Simulation summary

formula  space group  system  experimental value  functional  remark  result
cubic Co3O4  -  -  highest zone-centre phonon = 689.6 cm⁻¹ (polycrystal, 295 K, Raman)  B3LYP  without LO-TO splitting  highest optical phonon frequency at Γ 715 1/cm
MnGa4  Im-3m  -  -  r²SCAN+D4  -  formation energy from the elements -0.15 eV atom⁻¹
tetragonal TlInSe2  -  -  C33 = 83.54 GPa (single crystal, ultrasonic pulse-echo overlap), C44 = 11.88 GPa (single crystal, ultrasonic pulse-echo overlap), C66 = 11.24 GPa (single crystal, ultrasonic pulse-echo overlap)  PBE+D3  -  C33 77.1 GPa; C44 13.3 GPa; C66 12.3 GPa
1T-SnS2  -  -  -  revPBE  it relaxed far from the starting structure; the highest of several in any direction  longitudinal optical phonon frequency at the Γ point 338 1/cm
hexagonal VSi2  -  -  -  LAK  -  local spin moment on V 0.27 μ_B
NaYbP2S6  P-1  -  -  SCAN  in its own antiferromagnetic order  net magnetization 0.00 μB/atom
Cs2CuCl4  Pnma  -  -  PBE  -  calculated E_gap 0.61 eV
alpha-MoO3  Pnma  -  -  RPBE  it relaxed far from the starting structure; the highest polar mode's  νTO(Γ) 1015 1/cm
long-period superstructure ε-Cu3Sn  -  -  volume = 14.29 Å³/atom (293 K, diffraction)  PBE+D3  -  cell volume per atom 13.8 Å³ per atom
ferroelectric LiNbO3  R3c  -  formation enthalpy = -1365.2 kJ/mol (hexagonal, 298 K)  PBE+D3  -  formation energy from the elements -2.61 eV atom⁻¹
σ-Ta2Al  P42/mnm  -  a = 9.828, c = 5.232 Å (Nb2Al type)  PBE  -  unit-cell edge length a 9.939 angstrom; c lattice constant 5.218 angstrom
α-CaB4O7  -  -  formation enthalpy = -798.8 kcal/mol (single crystal, 298 K)  PBE+D3  -  formation energy from the elements -2.64 eV atom⁻¹
Hg3AsS4Br  P63mc  -  -  HSEsol  -  formation energy from the elements -0.31 eV atom⁻¹
L12 PdCu3  Pm-3m  -  volume = 12.56 Å³/atom (diffraction)  r²SCAN+D3  -  cell volume per atom 12.1 Å³ per atom
KSbSe2  P-1  -  -  B3LYP  -  calculated E_gap 2.30 eV
beta-Ga2O3  -  -  formation enthalpy = -1080 kJ/mol (298 K)  vdW-DF3-opt2  -  formation energy from the elements -2.00 eV atom⁻¹
K3B6O10Br  R3m  -  -  PBE  -  formation energy from the elements -2.35 eV atom⁻¹
CaAlSiN3  Cc  -  -  BLYP  -  formation energy from the elements -1.34 eV atom⁻¹
Cr2GeC MAX phase  -  -  -  RPBE  -  local spin moment on Cr 0.94 μ_B
Lu5Sn3  P63/mcm  -  -  optB88-vdW  -  formation energy from the elements -0.66 eV atom⁻¹
matlockite-type BiOI  -  structure relaxed with r2SCAN+rVV10  band gap = 1.8 eV (PbFCl type, approximate)  HSE06  -  calculated E_gap 2.33 eV
ilmenite-type MgTiO3  -  -  formation enthalpy = -1573 kJ/mol, or -3.2601 eV/atom (geikielite, rhombohedral, 298 K)  PBE  -  formation energy from the elements -2.95 eV atom⁻¹
CsDyCdSe3  Cmcm  structure relaxed with r2SCAN+rVV10  band gap = 2.57 eV (single crystal, (010) face)  G0W0@HSE06  4f levels left out  calculated E_gap 3.88 eV
Th3P4-type Hf3N4  -  -  -  r²SCANh  -  polycrystalline shear modulus G 121 GPa; polycrystalline Young's modulus E 307 GPa; polycrystalline Poisson's ratio ν 0.268; C11 413 GPa; C12 125 GPa; C13 125 GPa
Li2ZnSnSe4  Pc  -  band gap = 2.0 eV (powder, diffuse reflectance)  HSE06, corrected for spin-orbit coupling  -  calculated E_gap 2.49 eV
Ba3Bi2TeO9  P-3c1  -  -  r²SCAN0  -  calculated E_gap 4.06 eV
CuSiO3·H2O dioptase  -  -  formation enthalpy = -324.8 kcal/mol for CuSiO3(H2O), or -1.761 eV/atom (dioptase)  PBE  -  formation energy from the elements -1.52 eV atom⁻¹
Ca12Al14O33  I-4  -  Ca12Al14O33 (I-43d): optical gap = 5.0 eV (approximate value, undoped insulating)  r2SCAN  -  calculated E_gap 2.25 eV
LiI  Fm-3m  -  band gap = 6.1 eV (rock salt, mostly low-temperature values)  PBE0  -  calculated direct gap Eg^dir 6.00 eV
Ni2Si  Pnma  -  Young's modulus = 160.88 GPa  revPBE  -  polycrystalline shear modulus G 58.9 GPa; polycrystalline Young's modulus E 159 GPa; polycrystalline Poisson's ratio ν 0.353; C11 200 GPa; C12 142 GPa; C13 136 GPa
Tl2S  R3  -  band gap = 1.12 eV (anti-CdI2-type superstructure, optical absorption)  B3LYP  -  calculated E_gap 1.72 eV
spinel MnCr2S4  Fd-3m  -  saturation moment per atom = 0.186 μB (spinel, low temperature, canted Mn sublattice)  PBE0  -  net magnetization 1.57 μB/atom